DFT results

## MnMoSeO6 (space group P21212)
r2SCAN+U+rVV10 results
V/N: 12.7 Å³ per atom

## As₂SrZn₂ (space group No. 164)
r2SCAN+rVV10 results
bulk modulus B: 64 GPa

## rock salt MgTe
r2SCAN+rVV10 results
V/N: 26.0 Å³ per atom
experiment: MgTe (P63mc): volume = 33.00 Å³/atom (diffraction)

## F₄₈Hf₇Sn₈V (space group No. 139)
r2SCAN0 results
remark: the magnetic order is undecided
highest magnetic moment on any atom: 0.77 Bohr magnetons
spontaneous magnetization: 0.01 T

## CaZn15Be16Te32 (space group I-4m2)
HSEsol results
calculated band gap: 2.50 eV

## CaSiSr (space group No. 62)
r²SCAN results
ion-clamped dielectric constant (r²SCAN): 12.16

## CaCu₂O₈V₂ (space group No. 14)
r2SCAN+U results
bulk modulus B: 76 GPa

## AlHf4N3 (space group P63/mmc), compare: mixture
BEEF-vdW results
E_f (BEEF-vdW): -1.320 eV/atom
BEEF-vdW ensemble standard deviation of the formation energy: 0.181 eV/atom
uncertainty in the energy above the competing-phase mixture: 19 meV/atom
share of ensemble functionals that energetically favor it over the mixture of competing phases: 26 %